{"formula": "Cs2TlCl3", "sg": "Immm", "case": "+1.5% biaxial strain in the (001) plane, other dimensions held", "xc": "DFT (PBEsol)", "lowest optical-branch frequency at the BZ center (negative for an imaginary mode) [1/cm]": -56.40}
{"formula": "BaSn₂", "sg": "Pnma", "xc": "DFT (PBEsol)", "volume per atom [A^3/atom]": 34.2, "measured": "BaSn2 (P-3m1): volume = 34.65 Å³/atom (293 K, diffraction)"}
{"formula": "InAl₄Sb₅", "sg": "Imm2", "case": "+3% biaxial strain in the (001) plane, other dimensions held", "xc": "r2SCANh", "calculated electronic band gap [eV]": 1.40}
{"formula": "SrCa3Te2S2", "sg": "Cmmm", "case": "-1.5% biaxial strain in the (001) plane", "xc": "DFT (PBEsol)", "lowest optical-branch frequency at the BZ center (negative for an imaginary mode) [1/cm]": 50.50, "relative permittivity εr (electronic contribution, averaged over directions)": 6.050, "mean long-wavelength refractive index": 2.460}
{"formula": "VIr₅", "sg": "Cmmm", "xc": "DFT (PBEsol)", "lowest optical-branch frequency at the BZ center (negative for an imaginary mode) [1/cm]": 114.4}
{"formula": "Ba4N2BrI", "sg": "R-3m", "xc": "PET-MAD-S 1.6 (machine-learned potential)", "volume per atom [A^3/atom]": 30.5}
{"formula": "omega-niobium", "xc": "mBEEF", "volume per atom [A^3/atom]": 17.9, "measured": "Nb (Im-3m): volume = 17.98 Å³/atom (diffraction)"}
{"formula": "Sc₂Ru₃Sn", "sg": "P-3m1", "xc": "HSE06 hybrid DFT", "enthalpy of formation [eV per atom]": -0.71}
{"formula": "Al₃BP₄", "sg": "R3m", "xc": "evGW0@r2SCAN", "calculated electronic band gap [eV]": 2.08}
{"formula": "Zn₂Sn₂As₃Sb", "sg": "C2", "xc": "BEEF-vdW", "enthalpy of formation [eV per atom]": -0.15}
{"formula": "GaVO4", "sg": "Cmcm", "xc": "r2SCAN meta-GGA", "remark": "doubtful", "electron effective mass m* [m_e]": 3.26}
{"formula": "Zr₃TaN₄", "sg": "Pmm2", "xc": "PET-OMat-S (machine-learned potential)", "G_Hill [GPa]": 134.4, "VRH Young's modulus [GPa]": 342.3, "Hill-averaged Poisson ratio": 0.274, "aggregate compressional wave velocity VP [km s⁻¹]": 6.909, "shear sound speed (polycrystalline) [km s⁻¹]": 3.857, "θD from elastic constants [K]": 562.6}